With HSE06@PBE, we obtain for the V_O[0] defect in low quartz (SiO2) (supercell size: 27 atoms) a computed widest band gap in the vicinity of the Fermi level of 6.848 eV and a computed electronic gap between occupied and empty levels of 6.848 eV. Experimentally, undoped SiO2 (quartz, P3121) has a band gap of 9.0 eV (approximate). With PBE, we obtain for Al8P3As5 (R3m) a computed widest band gap in the vicinity of the Fermi level of 1.378 eV and a computed electronic gap between occupied and empty levels of 1.378 eV. With PBE0@PBE, we obtain for Mg2GeSiN4 (Pc, no. 7) a computed widest band gap in the vicinity of the Fermi level of 5.265 eV and a computed electronic gap between occupied and empty levels of 5.265 eV. With GFN1-xTB (tight binding), we obtain for the V_Se[0] defect (site 2 of 4) in MoSSe (P3m1, no. 156) (supercell size: 36 atoms) (remark: doubtful: it relaxed to a cell whose proportions differ from the given one's by over 8%) a computed widest band gap in the vicinity of the Fermi level of 0.617 eV and a computed electronic gap between occupied and empty levels of 0.617 eV. As measured, MoSSe (P3m1) has a band gap of 1.96 eV (film, 1 layer, 13 K, scanning tunnelling spectroscopy).